Simulation summary

formula; symmetry; case; method; remark; mean atomic volume [Å3/atom]; lab value
zinc-blende silicon carbide; -; biaxial ε∥ = +1.5%, (001) plane; PBEsol+D3; -; 10.6; unstrained SiC (F-43m): volume = 10.35 Å³/atom (diffraction)
silver copper sulfide (AgCuS); Cmcm; biaxial ε∥ = -1.2%, (010) plane; PET-OMAD-S+D3(BJ) (machine-learned potential); doubtful: it relaxed to a cell whose proportions differ from the given one's by over 8%; 15.9; unstrained AgCuS (Cmcm): volume = 18.00 Å³/atom (diffraction)
Na2BiSbO4; C2; C2 order with 67% unlike pairs; PBEsol+D3(BJ); doubtful: it relaxed to a cell whose proportions differ from the given one's by over 8%; 14.3; -
Sr2TiNbO6; P4/mmm; +1.6% biaxial strain in the (100) plane; r2SCAN; -; 12.9; -
AgBSi; P6_3/mmc; under an applied pressure of 7.5 GPa; optB86b-vdW; -; 13.3; -
IrCo2Ni; P4/mmm; under an applied pressure of 16 GPa; r2SCAN; doubtful; 11.2; -
ZrWTe8; P422; -; PET-MAD-S 1.6 (machine-learned potential); -; 30.8; -
Pd2Au; Cmcm; under an applied pressure of 8 GPa; PBEsol; -; 14.8; -